Computed values

r2SCAN gives tetragonal Hf-Cr-Pd compound Hf2CrPd [P4/mmm] a DOS at EF of 0.67 per eV per atom. r2SCAN gives cubic Ca-La-Co compound CaLa12Co6 [Im-3] a Weiss constant θ of 153 K. r2SCAN predicts that Y2CoZnC [P4/mmm] has a mean interband ε″ (800–2500 nm) of 25. r²SCAN+U gives Cs9Fe2O8 [C2/c] a net magnetization of 0.5 μB/atom. r2SCAN predicts that Rb2PtBr2F4 [I4/mmm] has an electron effective mass in the ab plane of 2.7 m0 and a c-axis electron effective mass of 0.18 m0. r²SCAN+rVV10 gives rhombohedral indium telluride InTe [R3m] a volume per atom of 36 Å^3/atom. Experimentally, InTe (Fm-3m) has a volume of 29.22 Å³/atom (diffraction). r2SCAN gives orthorhombic cesium copper hafnium sulfide CsCuHfS3 [Cmcm] a heat of formation of -1.5 eV atom⁻¹. r2SCAN predicts that cubic Ca-Au-In compound CaAu2In [Fm-3m] has a σ_abs/V for a small spherical nanoparticle in water at λ = 400–700 nm of 26 μm²/μm³ and a σ_abs/V for a small spherical nanoparticle in water at λ = 700–1350 nm of 1.5 μm²/μm³. r²SCAN+rVV10 predicts that LiCSO3F3 [P21/c] has a single-crystal elastic constant C44 of 5.8 GPa, a single-crystal elastic constant C55 of 7.5 GPa, a single-crystal elastic constant C66 of 11.2 GPa, a single-crystal elastic constant C15 of -1.7 GPa, a single-crystal elastic constant C25 of -0.5 GPa and a single-crystal elastic constant C35 of 2.8 GPa. r²SCAN+U shifted to the HSE06 gap gives MnGaMoO6 [P42nm] a refractive index for 589 nm light polarised normal to the c axis of 3.18 and a c-axis refractive index at 589 nm of 3.43. HSE06 predicts that tetragonal K4AtO5 [I4] has a largest absolute integrated magnetization in any O atomic sphere of 0.21 μ_B. r2SCAN predicts that tetragonal Zr-Pd-Zn compound Zr2Pd9Zn [P4/mmm] has a CIELAB lightness L* of 83, a colour parameter a* of -3, a colour coordinate b* of 1 and a chroma in the CIE L*a*b* colour space of 3.